With DFT (r2SCAN), we obtain for the Br_Cl defect in Cl1 F6 K1 [R-3, #148] (1 in 4) (remark: doubtful: two programs disagree under PBEsol) an energy of substitution of -2.60 eV.
With hybrid DFT (HSE06), we obtain for ZnMoO4 [P2/c] a smallest interatomic separation of 1.756 angstrom.
Calculations on a 2D form of Pt4 S5 Te3 [Pm, #6] (2 layers) with rVV10 (remark: doubtful) yield an E_vac − EF of 4.70 eV.
Calculations on Al1 Co8 Nb2 W1 [R3m, #160] with DFT-PBEsol yield a lattice constant a of 4.651 angstrom and a unit cell dimension c of 22.81 angstrom.
Calculations on Au2 Pd8 Te1 [C2/m, #12] with hybrid DFT (HSE06) (remark: doubtful: it includes the strain energy of another functional's geometry) yield a ΔHf of -0.25 eV/atom.
Calculations on Te substituting for S (site 6 of 7) in TiMo3S7Se [Pm] (1 in 28) with HSE06+D3(BJ) (remark: doubtful: it includes the strain energy of another functional's geometry) yield an energy of substitution of 1.52 eV.
Calculations on the (110) surface of YB6 [Pm-3m] (5.8 Å film) with DFT (LDA) yield an E_vac − EF of 5.42 eV. When YB6 (Pm-3m) is measured, the work function is 2.2 eV.
Calculations on a slab cut parallel to the (100) plane of Ni1 Se1 Si1 (about 8 Å thick, with S for the outermost Se) with optB88-vdW yield a CBM depth below vacuum of 4.68 eV.
With SCAN+rVV10, we obtain for a (10-11)-oriented surface of Al2 Nb2 Ti3 [R-3m, #166] (7.6 Å film) an E_vac − EF of 3.72 eV.
With hybrid DFT (HSE06), we obtain for C3 N6 Sc2 [R-3c, #167] a calculated largest energy gap near the Fermi level of 4.713 eV and a calculated gap between the highest occupied and lowest unoccupied levels of 4.713 eV.
With DFT (LDA), we obtain for S substituting for O (site 2 of 3) in BaO6Cl2 [Fdd2] (1 in 24) (remark: doubtful: it includes the strain energy of another functional's geometry) an energy of substitution of 2.55 eV.
Calculations on Al2 Ga1 P2 Sb1 [Cm, #8] with MACE-MPA-0 (machine-learned potential) yield a VRH shear modulus G of 37.27 GPa, an E_Hill of 95.93 GPa, a Poisson's ratio (Hill) of 0.287, a Vickers hardness predicted by an empirical model of 5.627 GPa, a longitudinal wave speed cL in a polycrystal of 5.859 km/s and a transverse elastic wave velocity in the polycrystal of 3.202 km/s.
With DFT-PBEsol, we obtain for AgHg2AlS4 [I-42m] a lowest q = 0 optical phonon frequency ν_opt (minus sign if imaginary) of 28.21 cm^-1.
With DFT-PBEsol, we obtain for F6 Hf1 Rb2 [P-3m1, #164] a lattice constant a of 6.079 angstrom and a unit cell dimension c of 4.781 angstrom. In the lab, it shows a = 6.134, c = 4.815 Å (diffraction).
Calculations on Cl1 I5 Nb1 Rb1 [P1, #1] with hybrid DFT (HSE06) (remark: doubtful) yield a hole conductivity effective mass (directional harmonic mean) of 0.665 mₑ.
With DFT (r2SCAN), we obtain for the Al_Zn defect (site 2 of 3) in S2 Se1 Zn3 [P21, #4] (1 in 12) an energy of substitution of 1.43 eV.